Benchmark for LaRu2Al2B (P4/mmm)

### Lattice constant a
| source | value | notes |
|---|---|---|
| PBEsol | 4.185 Å | calculated |
| PBE | 4.225 Å | calculated |
| r2SCAN | 4.214 Å | calculated |
| measured | 4.21 Å | 295 K, diffraction |

### Lattice constant c
| source | value | notes |
|---|---|---|
| PBE | 5.678 Å | calculated |
| r2SCAN | 5.675 Å | calculated |
| PBEsol | 5.623 Å | calculated |
| measured | 5.661 Å | 295 K, diffraction |

### Volume
| source | value | notes |
|---|---|---|
| PBE | 16.9 Å³/atom | calculated |
| SCAN | 16.56 Å³/atom | calculated |
| PET-MAD-S 1.6 (machine-learned potential) | 16.76 Å³/atom | calculated |
| BEEF-vdW | 16.98 Å³/atom | calculated |
| OFR2 | 16.56 Å³/atom | calculated |
| optB88-vdW | 17.08 Å³/atom | calculated |
| PET-OMat-S (machine-learned potential) | 16.88 Å³/atom | calculated |
| r²SCAN+rVV10 | 16.67 Å³/atom | calculated |
| r2SCAN | 16.8 Å³/atom | calculated |
| PBEsol | 16.42 Å³/atom | calculated |
| HISS | 16.5 Å³/atom | calculated |
| HSE06 | 16.58 Å³/atom | calculated |
| measured | 16.73 Å³/atom | 295 K, diffraction |